{"formula": "Al2O3", "sg": "R-3, No. 148", "xc": "CHGNet 0.3.0 (machine-learned potential)", "Debye temperature from elastic constants [K]": 811.7, "measured": "Al2O3 (phase not stated): Debye temperature = 1035 K (298 K, from elastic constants, sound velocities)"}
{"formula": "CuAl2-type CrSb2", "sg": "I4/mcm", "case": "spins ferromagnetic", "xc": "LDA", "density of electronic states g(E) within roughly 0.4 eV on either side of the Fermi level [states/eV per atom]": 0.723, "spin polarization near EF [%]": 23.31, "maximum site-projected spin moment [μB]": 2.200, "measured": "CrSb2 (Pnnm): ordered moment = 1.94 μB (for Cr, by neutron diffraction)"}
{"formula": "In2GaAlAs4", "sg": "Pmm2", "case": "+3.6% shear strain between [100] and [001]", "xc": "CHGNet 0.3.0 (machine-learned potential)", "strain energy per atom [meV/atom]": 0.801, "shearing stress [GPa]": 0.314}
{"formula": "GaSbAs2", "sg": "P-4m2, No. 115", "xc": "RPBE", "density of electronic states g(E) within roughly 0.2 eV on either side of the Fermi level [states/eV per atom]": 0.452, "Fermi-surface average of vF [10⁵ m/s]": 5.474}
{"formula": "Hf3TaS6Se2", "case": "sheet, biaxially strained in plane by +6%", "xc": "GGA-PBEsol", "average nearest-neighbor distance [Å]": 2.557, "thickness between the outermost atoms [Å]": 3.063, "minimum first-shell distance around S [Å]": 2.486, "longest S bond length in the first coordination shell [Å]": 2.596}
{"formula": "MgGeO2", "sg": "P4mm", "xc": "rev-vdW-DF2", "calculated density [g/cm3]": 3.493, "average nearest-neighbor distance [Å]": 2.037, "cell parameter a [Å]": 3.871, "cell length c [Å]": 12.27, "mean distance between the germanium site and the 4 closest atoms [Å]": 2.148}
{"formula": "ceria (CeO2)", "sg": "Fm-3m", "case": "+1.5% uniaxial strain along [111]", "xc": "PBE+D3", "V/N [Å^3/atom]": 14, "measured": "unstrained CeO2 (Fm-3m): volume = 13.18 Å³/atom (298 K, diffraction)"}
{"formula": "Ge2SnSiO8", "sg": "P1, No. 1", "case": "under biaxial strain of -1.5% in the (001) plane", "xc": "HSE06@PBE", "calculated electronic band gap [eV]": 5.1}
{"formula": "Sn3SeTe2", "sg": "P-3m1, No. 164", "xc": "LDA", "V/N [Å^3/atom]": 29}
{"formula": "β-tin Ge", "sg": "I41/amd", "xc": "LDA", "V/N [Å^3/atom]": 18, "measured": "Ge (Fd-3m): volume = 22.64 Å³/atom (298 K, diffraction)"}
{"formula": "PbSi2", "sg": "P3m1", "xc": "r²SCAN", "density of electronic states g(E) within roughly 0.4 eV on either side of the Fermi level [states/eV per atom]": 0.191}
{"formula": "SnSiC2", "sg": "P63mc", "case": "+0.75% uniaxial strain along [11-20]", "xc": "GGA-PBEsol", "hole effective mass mh* harmonically averaged over directions [mₑ]": 0.501, "strain energy per atom [meV/atom]": 0.625, "σ_uniaxial (tensile > 0) [GPa]": 2.222}